| crystal | space group | case | method | remark | highest optical phonon frequency at Γ [cm-1] | measured |
|---|---|---|---|---|---|---|
| vanadium sulfide (VS2) | R-3m, no. 166 | in the unit cell of TaS2 | rVV10 | without LO-TO splitting | 331 | unstrained VS2 (P-3m1): highest zone-centre phonon = 390 cm⁻¹ (powder, 5 K, far-infrared absorption in a CsI pellet) |
| gallium aluminum sulfide (GaAlS3) | Cc, no. 9 | [001] axis strained uniaxially by +1.5% | r2SCAN+D3(BJ)-ATM | without LO-TO splitting | 505 | - |
| niobium vanadium carbide (NbV2C2) | R-3m, no. 166 | - | PET-OMAD-S (machine-learned potential) | without LO-TO splitting | 638 | - |
| tetradymite-type Bi2Te2Se | - | [1-100] axis strained uniaxially by -1.5% | r2SCAN+D3(BJ) | without LO-TO splitting | 157 | unstrained Bi2Te2Se (R-3m): highest zone-centre phonon = 157.7 cm⁻¹ (8 K, Raman scattering) |
| WPt3Zn2 intermetallic | P4/mmm, no. 123 | - | HSEsol | without LO-TO splitting | 215 | - |
| ScAsSe3 | P2_1/m, no. 11 | - | PET-OMAD-S (machine-learned potential) | without LO-TO splitting | 273 | - |
| MAX-phase Mo2GaC | - | under biaxial strain of +2% in the (0001) plane | DFT (PBEsol) | without LO-TO splitting | 608 | - |
| Ta3Pt4 intermetallic | I4/mmm, no. 139 | - | HISS | without LO-TO splitting | 199 | - |